DFT results

- β-nickel monoaluminide: r²SCAN atomic volume 11.7 Å3/atom; vs experimental value: volume = 11.96 Å³/atom (diffraction)
- Pb5MgTe3Se3 (P4/mmm): GGA-PBEsol atomic volume 30.0 Å3/atom
- Cl8 Na3 Pb2 (#2): r²SCAN atomic volume 28.4 Å3/atom
- Mo2 Rh1 Ti3 (#123): GGA-PBEsol atomic volume 15.0 Å3/atom
- Be1 S1 Se2 Zn2 (#44): MACE-MPA-0 (machine-learned potential) atomic volume 20.4 Å3/atom
- Ge2 In4 Sr3 (#12): PET-OMat-S (machine-learned potential) atomic volume 29.4 Å3/atom
- Bi5 Hf4 Sb3 (#42): OFR2 atomic volume 25.2 Å3/atom
- As3 Ge1 Li1 Si1 (#9): HSE atomic volume 22.2 Å3/atom